Simulation summary

According to HSE06+D3, O1-NiO2 has a volume of 10.1 Å³ per atom.
According to r²SCAN, Cr2W5 (C2/m, no. 12) has a volume of 14.7 Å³ per atom.
According to rev-vdW-DF2, Bi2Sb2Se3 (R-3m, no. 166) has a volume of 29.6 Å³ per atom.
At the MS-PBEl level, α-AgGaO2 (R-3m) shows a volume of 12.3 Å³ per atom. Experiment gives AgGaO2 (Pna21) a volume of 13.59 Å³/atom (293 K, diffraction).
At the HSE06 level, Li4Sr4As3P (Pm) (at 3 GPa) shows a volume of 21.3 Å³ per atom.
According to PET-OMat-S (machine-learned potential), Ga4B3N6P (R3m) has a volume of 10.1 Å³ per atom.
According to rVV10, ZrPtS4 (P2/m, no. 10) (+0.5% uniaxial strain parallel to [001]) has a volume of 21.2 Å³ per atom.
According to BEEF-vdW, RhIn2 (Pnma, no. 62) has a volume of 20.7 Å³ per atom.